Calculated properties

| Compound | Symmetry | System | Method | Remark | Result | expt. |
|---|---|---|---|---|---|---|
| CuZn2GaTe4 (copper zinc gallium telluride) | I-42m | point defect Se_Te, 1 of 20 replaced | LDA | - | calculated largest spacing between adjacent energy levels near the Fermi level 0.562 eV; calculated HOMO-LUMO gap 0.562 eV | - |
| GaSe (gallium selenide) | Fm-3m | - | r²SCAN | - | atomic volume 20.5 Å^3/atom | GaSe (P63/mmc): volume = 24.24 Å³/atom (diffraction) |
| Cs2UBr6 (cesium uranium bromide) | Fm-3m | - | PBEsol+U+SOC | - | highest spin magnetic moment among all atomic sites 1.594 Bohr magnetons; maximum absolute local orbital moment 3.616 Bohr magnetons | - |
| ZrAl8B18 (zirconium aluminum boride) | C2/c | middle pair | r²SCAN | - | density of electronic states g(E) within roughly 0.4 eV on either side of the Fermi level 0.130 states/eV per atom; pair association energy (negative favors association) 0.219 eV | - |
| In5Al3P7As | R3m | neutral point defect Va_In (site 2 of 5), 64-atom supercell | r²SCAN | - | average nearest-neighbor outward relaxation at the defect site -0.124 angstrom; maximum atomic displacement in the host lattice 0.199 angstrom | - |
| intermetallic Ca8Rh | Fm-3m | - | GGA-PBEsol | doubtful | density of electronic states g(E) within roughly 0.2 eV on either side of the Fermi level 0.779 states/eV per atom | - |
| Ir8Pt | I4/mmm | (100) surface, 4.1 Å film | r²SCAN | - | density of electronic states g(E) within roughly 0.2 eV on either side of the Fermi level 1.626 states/eV per atom | - |
| intermetallic CrNi5 | P-62m | point defect Mn_Ni (next to 3 Cr and 9 Ni), 1 of 30 replaced | r²SCAN | - | density of electronic states g(E) within roughly 0.4 eV on either side of the Fermi level 1.174 states/eV per atom; DOS spin polarization near EF -15.87 %; net magnetic moment of the simulation cell (spin only) 36.86 Bohr magnetons; highest spin magnetic moment among all atomic sites 3.561 Bohr magnetons | - |
| YPo(001) slab | Fm-3m | 9.4-Å-thick slab | GGA-PBEsol | doubtful | vacuum work function 2.97 eV | - |
| intermetallic Rh2NiAl4 | R-3m | - | GGA-PBEsol | - | density of electronic states g(E) within roughly 0.2 eV on either side of the Fermi level 0.286 states/eV per atom | - |
| Cs3TaO4 (cesium tantalum oxide) | I-42m | (100) slab, 12.2-Å-thick slab | HSE | - | calculated minimum direct band gap 4.079 eV | - |
| stibnite Sb2S3 | - | point defect Ca_Sb (3-fold site), 1 of 16 replaced | rVV10 | - | calculated largest spacing between adjacent energy levels near the Fermi level 1.140 eV; calculated HOMO-LUMO gap 0.000 eV | undoped Sb2S3 (Pnma): band gap = 1.62 eV |
| AuCoS2 (gold cobalt sulfide) | P63/mmc | point defect Rh_Co, 1 of 8 replaced | r²SCAN | - | a-axis length 3.382 angstrom; c 13.84 angstrom; average distance from the dopant site to its 6 nearest neighbors 2.330 angstrom; relative change in volume per atom 1.705 % | - |
| BeH2 (beryllium hydride) | I-42d | neutral point defect Va_Be, 48-atom supercell | r²SCAN | doubtful: the result may have an error that comes from the set-up or the analysis | average nearest-neighbor outward relaxation at the defect site -0.731 angstrom | - |
| Pt6Cu5Al | C2/m | Zn substituting for Cu (site 3 of 3), 1 in 15 | r2SCAN+rVV10 | - | density of electronic states g(E) within roughly 0.4 eV on either side of the Fermi level 0.508 states/eV per atom | - |
| CeRu2P2 (cerium ruthenium phosphide) | I4/mmm | (100) slab, 4.0-Å-thick slab | BLYP | - | vacuum work function 3.77 eV | - |
| Ti3NiAl6 | Amm2 | - | GGA-PBEsol | - | density of electronic states g(E) within roughly 0.4 eV on either side of the Fermi level 0.747 states/eV per atom | - |
| Ca2MoO5 (calcium molybdenum oxide) | C2 | (100) slab, 12.9-Å-thick slab | GGA-PBEsol | - | calculated band gap 2.55 eV | - |
| ErTlSe2 (erbium thallium selenide) | R-3m | - | GGA-PBEsol | - | a-axis length 4.129 angstrom; c 22.23 angstrom; theoretical density 8.039 g/cc; mean nearest-neighbour (NN) spacing 2.934 angstrom; minimum atomic pair distance r_min 2.839 angstrom | a = 4.107 Å (powder XRD); ErTlSe2 (monoclinic): density = 7.56 g/cm³ (X-ray) |
| intermetallic NbRh | - | (101) thin film, ~11 Å thick, outermost Nb replaced by V | r²SCAN | doubtful: the cells may differ in a second way, such as a distortion that only some of them made, so their differences needn't come from the stated change | vacuum work function 4.35 eV | - |
| intermetallic Ti2WRh(110) slab | P4/mmm | 8.7-Å-thick slab | HSE | - | density of electronic states g(E) within roughly 0.2 eV on either side of the Fermi level 0.706 states/eV per atom | - |
| Cu4O3 | I41/amd | Br substituting for O (site 1 of 2), 1 in 12 | r²SCAN | - | a-axis length 6.025 angstrom; c 9.931 angstrom; average distance from the dopant site to its 4 nearest neighbors 2.509 angstrom; relative change in volume per atom 8.501 % | - |
| InSe | Pmmn | Sn substituting for In (6-fold site), 1 in 12 | r2SCAN+rVV10 | - | density of electronic states g(E) within roughly 0.4 eV on either side of the Fermi level 0.154 states/eV per atom | - |
| ScSbSe2Te | Cm | - | r2SCAN+rVV10 | - | average electron effective mass 0.51 m₀ | - |
| intermetallic CaCu6Al6 | C2/m | neutral point defect Va_Al (site 3 of 3), 26-atom supercell, referenced to the pure elements | GGA-PBEsol | - | E_f 1.98 eV | - |
| ThOI2 | R3m | 2D form, 1 ML | HSE06+D3(BJ) | - | calculated band gap 2.54 eV | - |
| Ca6Ag16N (calcium silver nitride) | Im-3m | point defect Cd_Ca, 1 of 12 replaced | HSE | - | ΔE_sub 1.17 eV | - |
| intermetallic MoRh3Al2(110) slab | P4/mmm | 8.1-Å-thick slab | HSE | doubtful: it includes the strain energy of another functional's geometry | γ_surf 2.36 J/m^2 | - |
| CaY2Ru | P4/mmm | (110) surface, 12.0 Å film | r2SCAN+rVV10 | doubtful | density of electronic states g(E) within roughly 0.2 eV on either side of the Fermi level 0.878 states/eV per atom | - |
| VB3 (vanadium boride) | C2/m | - | GGA-PBEsol | - | compression modulus 279 GPa | - |
| LiSr2AgO4 | P4/mmm | neutral O interstitial, 32-atom cell, from the pure elements | r²SCAN | - | E_f 0.81 eV | - |
| intermetallic FeIr2Pt(100) slab | I-4m2 | 5.7-Å-thick slab | BLYP | - | magnetic moment 0.86 μB/atom | - |